Calculated properties

Within r2SCAN meta-GGA, Ca2Th2Ge3 (I213) is found to have a net magnetic moment of 0.00 μB/atom.
Within HSE06, of the electrons alone, at long wavelengths, strontium metatantalate (Pbcn) is found to have a birefringence of 0.067 and a refractive index of 1.932.
TcPt4 (I4/m) was studied in r2SCAN meta-GGA, where its largest atomic moment equals 1.15 μB, its magnetisation equals 0.00 T, its size of the spin polarisation at Fermi level equals 0.00 % and its lead of parallel spins over the best other order equals -11 meV per magnetic atom.
Within r2SCAN meta-GGA, Y2NiRhSi2 (Pmc21) is found to have a volume of 17.5 Å³/atom.
Within r2SCAN meta-GGA, Mg10Zn10Ge2Si18AsN39 (P1) is found to have a bulk modulus of 189 GPa.
NaLi5Mo2Te3Se4 (P312) was studied in r²SCAN+rVV10, where its volume equals 21.8 Å³/atom.
Within DFT (PBEsol), Pr2TbTaN4 (C2/c) is found to have a volume of 14.3 Å³/atom.
Within r2SCAN meta-GGA, Y2ScTiGe2 (Cm) is found to have a net magnetic moment of 0.42 μB/atom.
Ti2TaAuC2 (P63/mmc) was studied in r2SCAN meta-GGA, where its shear modulus equals 89 GPa and its Young's modulus equals 233 GPa.
Within r2SCAN meta-GGA, ScMoSi62 (R3m) is found to have a net magnetic moment of 0.00 μB/atom.
Within HSE06+D3, chalcopyrite MgSiAs2 (I-42d) is found to have a net magnetic moment of 0.00 μB/atom.
ZnBeS2 (Pca21) was studied in HSE06 hybrid DFT, where its computed least direct gap equals 4.42 eV, its density equals 3.41 g/cm³ and its energy above competing phases equals 18 meV/atom.
Hf2Zr3N6 (P-3m1) was studied in r2SCAN meta-GGA, where its volume equals 12.1 Å³/atom.
Within r2SCAN meta-GGA, Pd13Be11Ga2 (P4/mmm) is found to have an energy above competing phases of 20 meV/atom and a states at Fermi level of 0.35 per eV per atom.
Within r²SCAN+rVV10, CsLi4AlAs2S (Cmce) is found to have a volume of 20.4 Å³/atom.
A (10-11) slab of molybdenum diboride (R-3m) was studied in r2SCAN meta-GGA, where its work function equals 4.36 eV.
Within r2SCAN meta-GGA, Ac2FeGaO6 (R32) is found to have a computed least direct gap of 1.97 eV.
cadmium silicon diphosphide (Pca21) was studied in r²SCAN+rVV10, where its density equals 4.00 g/cm³, its energy above competing phases equals -118 meV/atom and its cohesive energy equals 3.59 eV/atom. In experiments on CdSiP2 (chalcopyrite, I-42d), the density is 4 g/cm³.
Within r2SCAN meta-GGA, La23Ti (P63/mcm) is found to have a formation energy of 0.03 eV/atom.
Within r²SCAN+rVV10, neodymium oxide bromide (P4/nmm) is found to have a formation energy of -3.21 eV/atom.
Within r²SCAN+rVV10, a (01-18) slab of SiPCl (R3m) (remark: may be polar) is found to have a surface energy of 0.75 J/m2.
Within HSE06 hybrid DFT, CaSn2Te3 (Cmmm) is found to have a computed band gap of 0.00 eV.
hafnium titanate (P-1) was studied in r2SCAN meta-GGA, where its density equals 7.40 g/cm³, its energy above competing phases equals 16 meV/atom and its cohesive energy equals 7.28 eV/atom. When HfTiO4 (Pbcn) is measured, the density is 7.21 g/cm³.
AlB2-type magnesium diboride (P6/mmm) was studied in r²SCAN+rVV10, where its shear modulus equals 129 GPa and its Young's modulus equals 302 GPa. In experiments on it, the shear modulus is 115.6 GPa (polycrystal, 295 K, resonant ultrasound spectroscopy) and the Young's modulus is 385 GPa (single crystal, 60 mN load, inclusion grains in sintered sample, nanoindentation).
A neutral oxygen vacancy in Sr7LaMnNb15O48 (P1) (μ_O at the O-rich limit) was studied in r2SCAN meta-GGA, where its formation energy equals 3.23 eV.
A (111) slab of GeMo2O6 (P42/mnm) was studied in r2SCAN meta-GGA, where its surface energy equals 1.46 J/m2.
Within r2SCAN meta-GGA, Sr4Bi2Se (I-42d) is found to have a net magnetic moment of 0.00 μB/atom.
Li12Cu10Te11 (C2) was studied in r²SCAN+rVV10, where its volume equals 18.8 Å³/atom.
Within r²SCAN with independent particles and HSE06's gap, where absorption reaches 1 per μm, Sc2Ge2O7 (Fd-3m) (gap: HSE06, wavelength: 589, thickness: 500) (remark: by direct transitions alone, 0.11 eV above the indirect gap) is found to have a photon energy at which absorption reaches 1 per μm of 5.71 eV.
Within r²SCAN+D4, V2W3O14 (Pmmn) is found to have a formation energy of -2.38 eV/atom.
Within r2SCAN meta-GGA, the (0001) surface of CoOs3Si4 (R3) is found to have a surface energy of 2.17 J/m2.
LaPrHo2Sb2Se2 (I4/mmm) was studied in DFT (PBEsol) (remark: 4f moments left out), where its net magnetic moment equals 0.00 μB/atom.